## trigonal CdZnSe2 (P3m1, trigonal), (11-20)-oriented surface, 10.3 Å thick layer
r2SCAN results
calculated direct gap Eg,dir: 2.026 eV
measured: bulk CdZnSe2 (alloy, F-43m): band gap = 2.1 eV (experimental value quoted from Adachi's 2009 compilation)